Computed values

r2SCAN gives the Fe-Pt compound Fe<sub>3</sub>Pt<sub>5</sub> (Ibam) a calculated electronic band gap of 0.00 eV.
HSE06 predicts that HgGa<sub>2</sub>Se<sub>3</sub> (mercury gallium selenide) (P2<sub>1</sub>/m) has a calculated electronic band gap of 1.90 eV.
r2SCAN gives L21 Au<sub>2</sub>MnAl a calculated electronic band gap of 0.00 eV.
r2SCAN gives Cs2Li2GeO4 (P-1) a calculated electronic band gap of 4.39 eV.
r²SCAN0 predicts that BaBPO5 (P3221) has a calculated electronic band gap of 8.76 eV.
HSE06 gives rucklidgeite (PbBi<sub>2</sub>Te<sub>4</sub>) a calculated electronic band gap of 0.94 eV. Measurements on PbBi2Te4 (R-3m) find a band gap of 0.23 eV (an indirect gap, at 17 K, by angle-resolved photoemission, on a single crystal).
HSE06 gives MgCdZn<sub>2</sub>Te<sub>4</sub> (magnesium cadmium zinc telluride) (I-42m) a calculated electronic band gap of 2.18 eV.
r2SCAN gives LaBi<sub>3</sub>Ni<sub>4</sub>O<sub>12</sub> (lanthanum bismuth nickel oxide) (P1) a calculated electronic band gap of 0.09 eV.
HSE06 gives AgCuZnGeTe4 (I-4) a calculated electronic band gap of 0.95 eV.
HSE06 gives In<sub>2</sub>Zr<sub>3</sub>Te<sub>6</sub> (indium zirconium telluride) (C2/m) a calculated electronic band gap of 0.00 eV.
HSE06 predicts that K<sub>2</sub>Na<sub>4</sub>Zn<sub>2</sub>O<sub>5</sub> (potassium sodium zinc oxide) (P4<sub>2</sub>/mnm) has a calculated electronic band gap of 2.75 eV.
r²SCAN+U+rVV10 gives NH<sub>4</sub>Fe<sub>3</sub>(SO<sub>4</sub>)<sub>2</sub>(OH)<sub>6</sub> (C2) a calculated electronic band gap of 2.58 eV.
HSE06 gives chalcopyrite silver gallium selenide a calculated electronic band gap of 1.44 eV. Experiment gives it a band gap of 1.8 eV.
r²SCANh predicts that ScInS<sub>3</sub> (scandium indium sulfide) (Cmc2<sub>1</sub>) has a calculated electronic band gap of 2.77 eV.
r2SCAN predicts that Ca<sub>3</sub>Pd<sub>4</sub>P<sub>4</sub> (calcium palladium phosphide) (Pmmm) has a calculated electronic band gap of 0.00 eV.
HSE06 predicts that LaBiF<sub>6</sub> (lanthanum bismuth fluoride) (Amm2) has a calculated electronic band gap of 6.59 eV.
r2SCAN gives hexagonal UPt<sub>3</sub> (spin-paired calculation) a calculated electronic band gap of 0.00 eV. In experiments on UPt3 (P63/mmc), the band gap is 0 eV (a metal, no gap).
r2SCAN gives Zr<sub>2</sub>Co<sub>5</sub>AlB<sub>2</sub> (zirconium cobalt aluminum boride) (P4/mbm) a calculated electronic band gap of 0.00 eV.
r2SCAN gives Ta4NiGa (P4/mcc) a calculated electronic band gap of 0.00 eV.
HSE06 gives yttrium indium oxide (YInO<sub>3</sub>) (Pm-3m) a calculated electronic band gap of 2.77 eV. Measurements on YInO3 (P63cm) find a band gap of 3.8 eV (powder, diffuse reflectance edge).
HSE06 predicts that Ba<sub>2</sub>P<sub>7</sub>Br (P2<sub>1</sub>/m) has a calculated electronic band gap of 2.30 eV.
HSE06 predicts that Ag<sub>2</sub>F<sub>5</sub> (silver fluoride) (P-1) has a calculated electronic band gap of 1.94 eV.
HSE06 predicts that sodium orthoantimonate (Na<sub>3</sub>SbO<sub>4</sub>) (P2/c) has a calculated electronic band gap of 4.14 eV.
r²SCAN+rVV10 gives ScInSe<sub>2</sub> (scandium indium selenide) (R-3m) a calculated electronic band gap of 0.24 eV.
PBEsol predicts that the Sr-Ni compound Sr<sub>6</sub>Ni (Pnma) has a calculated electronic band gap of 0.00 eV.
HSE06 gives La2OsB10 (Pbam) a calculated electronic band gap of 0.00 eV.
r2SCAN gives Ca<sub>3</sub>Pd<sub>7</sub>B<sub>2</sub> (calcium palladium boride) (R-3m) a calculated electronic band gap of 0.00 eV.
HSE06 gives Cs<sub>2</sub>ZrSe<sub>3</sub> (cesium zirconium selenide) (Cmcm) a calculated electronic band gap of 2.14 eV.
r2SCAN predicts that the Fe-Rh-Cd compound FeRh<sub>2</sub>Cd (Fm-3m) has a calculated electronic band gap of 0.00 eV.
HSE06 gives BaSr<sub>2</sub>(PO<sub>4</sub>)<sub>2</sub> (R-3m) a calculated electronic band gap of 7.37 eV.
HSE06 gives ZnAlON (Pmc2<sub>1</sub>) a calculated electronic band gap of 3.44 eV.
HSE06 gives popovite (Cu<sub>5</sub>O<sub>2</sub>(AsO<sub>4</sub>)<sub>2</sub>) a calculated electronic band gap of 3.29 eV.